K₄H₂ClBr (P2/m, No. 10), at p = 6 GPa
functional: r²SCAN
remark: without LO-TO splitting
highest-frequency Γ mode without LO–TO splitting: 847 1/cm

Li2Ga (Cmcm), +2% uniaxial strain along [010]
functional: r²SCAN
cell length a: 4.497 Å
cell length b: 9.569 Å
c-axis lattice parameter: 4.301 Å
mass per unit volume: 3.001 g cm⁻³
average nearest-neighbor distance ⟨dNN⟩: 2.644 Å
d_min(Ga–first shell): 2.587 Å
experiment: Li2Ga (Cmcm): a = 4.562, b = 9.542, c = 4.364 Å (diffraction, on the paper's own axes)

GdIr (P6₃/mmc, No. 194)
functional: HSE
density of states N(E) averaged over approximately EF ± 0.2 eV: 0.335 states/eV per atom
spin polarization near the Fermi level: 29.84 %
maximum atom-resolved spin moment: 7.069 μ_B

GaAlPAs (R3m), -3% uniaxial strain along [0001]
functional: HSE
calculated minimum direct band gap: 1.815 eV
energy difference ΔE with respect to the unstrained lattice: 9.625 meV/atom
uniaxial stress σ (positive in tension): -4.539 GPa

HfGeO4 (I41/amd)
functional: PET-OMat-S (machine-learned potential)
volume: 11.8 Å³/atom
experiment: HfGeO4 (I41/a): volume 10.34 Å³/atom (diffraction)

SrO₃ (Aea2, No. 41), +4.5% shear deformation between [100] and [010]
functional: r²SCAN
average nearest-neighbor distance ⟨dNN⟩: 1.714 Å
d_min(O–first shell): 1.449 Å
maximum first-shell O–neighbour separation r_max: 1.451 Å

ordered GaP₀.₈As₀.₂ (I-4, No. 82)
functional: HSE
calculated bandgap: 2.22 eV
experiment: GaP0.8As0.2 (alloy, F-43m): band gap 2.2 eV (300 K)

SrO₂ (Cmcm, No. 63), -3% [100] uniaxial strain, lateral dimensions fixed
functional: HSE
calculated bandgap: 4.51 eV

Ga₂AlB₂Sb₅ (R3m, No. 160)
functional: PET-OMat-S (machine-learned potential)
ΔHf: 0.22 eV/atom

LaInO3 (P63/mmc), +1.2% biaxial strain in the (0001) plane
functional: HSE
calculated bandgap: 3.64 eV

Cd3Mg2SeTe4 (I-4m2), at 1 GPa
functional: r²SCAN
remark: without LO-TO splitting
highest-frequency Γ mode without LO–TO splitting: 278 1/cm

CrNi₅ (Cmmm, No. 65)
functional: LDA+SOC
net magnetization: 0.15 μ_B/atom

CrMo₂Pt₆Zn₃ (Cmmm, No. 65)
functional: WC
remark: not the ground state
density of states N(E) averaged over approximately EF ± 0.4 eV: 0.580 states/eV per atom
spin polarization near the Fermi level: 29.05 %
maximum atom-resolved spin moment: 2.694 μ_B

MgCuGa (P-62m, No. 189)
functional: HSEsol+SOC
calculated bandgap: 0.00 eV

CaBiS₃ (C2/m, No. 12), keeping the CaBiSe₃ lattice
functional: r²SCAN
remark: without LO-TO splitting
highest-frequency Γ mode without LO–TO splitting: 430 1/cm

BaSbSi (P-6m2, No. 187), keeping the BaGeSi lattice
functional: r²SCAN
remark: doubtful
avg. Fermi velocity vF: 7.887 10⁵ m/s